compound & space group & functional & remark & K$_{HSE06}$ [GPa] & G$_{HSE06}$ [GPa] & modulus of elasticity (HSE06) [GPa] & expt. \\
\hline
BaSiN$_2$ & Cmce & HSE & - & 101 & 39 & 104 & - \\
InSnTe & R-3m & HSE06+D3 & - & 33 & 18 & 45 & - \\
spinel cobalt(II) chromite & Fd-3m & HSE & - & 201 & 88 & 230 & bulk modulus = 209 GPa (powder, synchrotron XRD in diamond anvil cell) \\
LaSbS$_3$ & P2$_1$/c & HSE06+D3 & relaxed again to an a axis 7% shorter than its try's & 42 & 23 & 59 & - \\